r²SCAN run on Mo2NSc (P4/nmm) finished: magnetization M = 0.0 μB per atom
r²SCAN run on inverse perovskite lithium barium fluoride finished: ε_inf = 2.50, frequency of the lowest-lying optical mode = 138 cm^-1, frequency of the highest optical mode at the Γ point (LO–TO splitting included) = 501 cm^-1
r²SCAN+rVV10 run on Br2Cl2GePb (P21/m) finished: static k value = 42
r²SCAN run on tellurium trioxide (TeO3) (Fd-3m) finished: volume = 16 Å^3/atom; vs experimental value: TeO3 (R-3c): volume 11.27 Å³/atom (diffraction)
r²SCAN run on Al2Os (I4/mmm) finished: formation energy from the elements = -0.6 eV/atom
r²SCAN+D4 run on β-cadmium uranate finished: magnetization M = 0.0 μB per atom
r²SCAN run on TbTl (Cmcm) (remark: 4f levels left out) finished: computed energy gap = 0.0 eV
r²SCAN+rVV10 run on FHO (P212121) finished: formation energy from the elements = -0.5 eV/atom